{"formula": "AuBrNa2", "sg": "Fm-3m", "xc": "vdW-DF3-opt2", "bulk modulus [GPa]": 24}
{"formula": "Ce2O2Te", "sg": "P-3m1", "xc": "HISS", "net magnetic moment [μB per atom]": 0.40}
{"formula": "Sc2S3", "sg": "R-3", "case": "at 1 GPa", "xc": "r2SCAN", "lattice constant a [Å]": 6.395, "lattice constant c [Å]": 18.15, "density [g/cm³]": 2.884, "mean distance to the nearest neighbour [Å]": 2.539, "shortest distance from S to its first shell of neighbours [Å]": 2.531, "longest distance from S to its first shell of neighbours [Å]": 2.638, "experimental value": "Sc2S3 (orthorhombic, Fddd) at ambient pressure: density = 2.91 g/cm³ (298 K)"}
{"formula": "Ca2N3Nb", "sg": "C2/c", "xc": "r2SCAN", "remark": "without LO-TO splitting", "highest zone-center phonon frequency [cm⁻¹]": 759}
{"formula": "TiRh5", "sg": "Cmmm", "case": "+2% uniaxial strain along [001]", "xc": "r2SCAN", "remark": "without LO-TO splitting", "highest zone-center phonon frequency [cm⁻¹]": 256}
{"formula": "YPd3Ga4", "sg": "P4/mmm", "xc": "r²SCAN-L", "formation energy [eV per atom]": -0.57}
{"formula": "Mo2NbRu", "sg": "Ama2", "xc": "PET-OMAD-S (machine-learned potential)", "remark": "without LO-TO splitting", "highest zone-center phonon frequency [cm⁻¹]": 283}
{"formula": "palmierite-type Ba3Nb2O8", "sg": "R-3m", "case": "-0.8% (0001) biaxial strain", "xc": "PBEsol", "computed band gap [eV]": 4.58}
{"formula": "ordered In0.5GaAl0.5O3", "sg": "R-3", "case": "P = 2.5 GPa", "xc": "MS-B86bl", "volume [Å³ per atom]": 10.6}
{"formula": "AgCu4Pt4Ti", "sg": "Pmmm", "case": "-4.5% (100) biaxial strain", "xc": "PBEsol", "lowest optical phonon at the zone centre (negative if imaginary) [cm⁻¹]": 48.20}
{"formula": "Bi5S12Ti2", "sg": "C2/m", "xc": "PBEsol", "remark": "without LO-TO splitting", "highest zone-center phonon frequency [cm⁻¹]": 358}
{"formula": "CuGaHg2STe3", "sg": "Cm", "xc": "r2SCAN", "mean distance from Te to its 4 nearest neighbours [Å]": 2.727}
{"formula": "ordered Ga0.75Al0.25As0.5Sb0.5", "sg": "P3m1", "xc": "PBEsol", "lowest optical phonon at the zone centre (negative if imaginary) [cm⁻¹]": 35.99, "mean lattice thermal conductivity at 300 K [W/(m K)]": 16.50, "lattice thermal conductivity across the c axis at 300 K [W/(m K)]": 18.90, "lattice thermal conductivity along the c axis at 300 K [W/(m K)]": 11.71, "mean lattice thermal conductivity at 300 K with a single isotope of each element [W/(m K)]": 16.77}
{"formula": "NTaW", "sg": "P31m", "xc": "rSCAN", "remark": "doubtful: it includes the strain energy of another functional's geometry", "formation energy [eV per atom]": -0.58}
{"formula": "F6LiOs", "sg": "P312", "xc": "r2SCAN", "remark": "doubtful", "mean electron effective mass [electron masses]": 7.47}
{"formula": "Ba3Cd2Sb4", "sg": "C2/m", "xc": "HSE06", "volume [Å³ per atom]": 35.3, "experimental value": "volume = 34.31 Å³/atom (120 K, diffraction)"}